Calculations on the (001) face of Ca4IrCu in #15 (8.0 Å thick layer) with DFT (PBEsol) yield a density of states within about 0.2 eV of the Fermi level of 0.769 states/eV per atom. With r2SCAN meta-GGA, we obtain for Ti3Nb3GeSi2 in P-62m a formation energy of -0.69 eV per atom. Calculations on the (100) face of AgCd2AlO4 in #121 (5.1 Å thick layer) with MACE-MPA-0 (machine-learned potential) yield a surface energy of 1.04 J/m². Calculations on the (001) surface of FeCo2Al8 in Immm (15.9 Å film) with r2SCAN meta-GGA (remark: not the ground state; doubtful: it includes the strain energy of another functional's geometry) yield a surface energy of 1.93 J/m². With r2SCAN meta-GGA, we obtain for Sn substituting for Sb in In2Al2P3Sb in R3m (1 in 4) a lattice constant a of 4.088 Å, a lattice constant c of 41.31 Å, a mean distance from the doped site to its 4 nearest neighbours of 2.681 Å and a change in volume per atom of -0.407 %. With HSE06 hybrid DFT, we obtain for the (101) face of Sc5Zn4Al in #123 (6.5 Å thick layer) a calculated band gap of 0.00 eV. Calculations on a Cl-on-I substitution in RbAgI2 in #119 (1 out of 18) with HSE06 hybrid DFT yield a calculated widest gap near the Fermi level of 3.269 eV and a calculated gap between filled and empty levels of 3.269 eV. Calculations on the (100) surface of PbTe3 in P4/nmm (11.2 Å film) with optPBE-vdW yield a work function of 4.55 eV. Calculations on Rh6Mg4InGa in #139 with PET-MAD-S 1.6 (machine-learned potential) yield a transverse speed of sound in a polycrystal of 3.024 km/s and an elastic Debye temperature of 407.3 K. Calculations on Cd2MgZnSTe3 in Cm with r2SCAN meta-GGA yield a mean distance from Zn to its 4 nearest neighbours of 2.616 Å and a mean distance from Mg to its 4 nearest neighbours of 2.727 Å. With DFT-LDA, we obtain for bct Si in #139 a volume of 20.9 Å³ per atom. As measured, Si (Fd-3m) has a volume of 20.02 Å³/atom (diffraction). With HSE06 hybrid DFT, we obtain for the (10-10) surface of AlGeO3 in P-31m (16.8 Å film) a calculated band gap of 4.70 eV. With r2SCAN+SOC, we obtain for a neutral Ir vacancy defect (next to 10 Ir and 2 Zr) in ZrIr7 in #225 (32-site supercell, μ_Ir at the Ir-rich limit) (remark: doubtful) a formation energy of 2.02 eV. With HSE06 hybrid DFT, we obtain for a Sr-on-K substitution in KLaSiS4 in #4 (1 out of 4) (remark: doubtful) a net spin moment of the cell of 0.500 μB and a largest spin moment on one atom of 0.093 μB. With r2SCAN meta-GGA, we obtain for I substituting for Se (next to 1 Sn and 2 V) in VSnS2Se2 in Cm (1 in 12) (remark: doubtful: it includes the strain energy of another functional's geometry) a substitution energy of -0.97 eV. Calculations on Mo substituting for Zr (next to 2 In and 10 Zr) in Zr5In in P-62m (1 in 30) with r2SCAN meta-GGA yield a density of states within about 0.4 eV of the Fermi level of 0.932 states/eV per atom. With HSE06 hybrid DFT, we obtain for PdAu4In2 in #65 a density of states within about 0.4 eV of the Fermi level of 0.310 states/eV per atom. Calculations on a neutral Ge vacancy defect in WGeAs in #12 (relative to the pure elements, supercell of 36 atoms) with r2SCAN+D3(BJ) yield a formation energy of 3.33 eV. Calculations on a neutral Ga self-interstitial in In3GaP3Sb in #38 (periodic cell with 32 atoms) with r2SCAN meta-GGA yield a largest shift of a host atom of 0.183 Å. With r2SCAN meta-GGA, we obtain for Hf2ZrCo2Si3 in Cmcm a density of states within about 0.4 eV of the Fermi level of 0.680 states/eV per atom. Calculations on a P-on-vanadium substitution in tetragonal zircon BiVO4 (x_P = 12.5%) with HSE06 hybrid DFT yield a lattice constant a of 7.304 Å, a lattice constant c of 6.380 Å, a mean distance from the doped site to its 4 nearest neighbours of 1.547 Å and a change in volume per atom of -0.641 %. Calculations on an Al-on-Ge substitution (5-fold site) in LaCuNiGe2 in #67 (1 out of 12) with r2SCAN+SOC (remark: doubtful: it includes the strain energy of another functional's geometry) yield a substitution energy of 0.72 eV. With DFT (PBEsol), we obtain for the (110) face of NbRuNiAl in #216 (6.4 Å thick layer) a work function of 4.44 eV. Calculations on UPO4Cl in Cmcm with SevenNet-l3i5 (machine-learned potential) (remark: without LO-TO splitting) yield a highest zone-center phonon of 1002 cm⁻¹.